D022 TaNi₃, (100)-plane biaxial strain: -1.2% | EAM (force field) | lowest optical phonon at the zone centre (negative if imaginary): 177.1 cm⁻¹
Na₂Pd₃ in Immm | PBEsol+SOC | density of states within about 0.2 eV of the Fermi level: 0.559 states/eV per atom
Ti5TaAl2C4 in P3m1 | DFT (PBEsol) | density of states within about 0.4 eV of the Fermi level: 0.326 states/eV per atom | shear modulus (Hill average): 138.9 GPa | Young's modulus (Hill average): 330.2 GPa | elastic constant C11: 376.9 GPa | elastic constant C12: 81.02 GPa | elastic constant C13: 91.09 GPa
CaLaPd in I4mm | DFT (r2SCAN) | formation energy: -0.5 eV/atom
Ba₂Zn₂GeSn in P-6m2 | HISS | density of states within about 0.2 eV of the Fermi level: 0.189 states/eV per atom
Ti₃VC₂Ga₂ in P3m1 | hybrid DFT (HSE06) | lowest optical phonon at the zone centre (negative if imaginary): 92.92 cm⁻¹
Zr₃S₂Se₄ in P-3m1, (0001)-plane biaxial strain: -1% | SCAN+rVV10 | energy relative to the unstrained cell: 2.486 meV/atom | mean in-plane stress, positive in tension: -1.552 GPa
magnesium germanium nitride (MgGeN₂) in R3m | N12-SX | calculated band gap: 1.7 eV [lab value: MgGeN2 (Pna21): band gap = 4.28 eV (film, optical transmittance)]